Calculated properties

Task: estimate the r2SCAN+rVV10 result for CsPbSb [Imm2].
Answer: enthalpy of formation -0.45 eV per atom

Task: estimate the DFT (r2SCAN) result for MgBeGa2Te5 [P1].
Answer: volume per atom 30.2 Å³/atom

Q: What does r2SCAN+rVV10 give for CaMgGaP₂ [R3̄m]?
A: The calculated Kane energy EP of the lowest direct interband transition is 0.77 eV and the calculated absorption onset relative to the band gap is 0.80 eV.

Task: estimate the DFT (r2SCAN) result for ScO(OH)·H₂O [P2₁].
Answer: volume per atom 9.5 Å³/atom

Q: What does hybrid DFT (HSE06) give for CdI2-type PtO₂?
A: The calculated band gap is 2.99 eV.
Experiment gives PtO2 (P-3m1) a band gap of 1.8 eV (nanostructure, quoted from Jin et al.).

Q: What does hybrid DFT (HSE06) give for PdGeSe [P2₁3]?
A: The calculated band gap is 0.15 eV.

Q: What does DFT (PBEsol) give for Be₄Al₃B₄ [I4/mmm]?
A: The density ρ is 2.77 g/cm3 and the DOS at the Fermi level is 0.15 per eV per atom.

Q: What does rev-vdW-DF2 give for PbPdO2 [Imma]?
A: The enthalpy of formation is -0.91 eV per atom.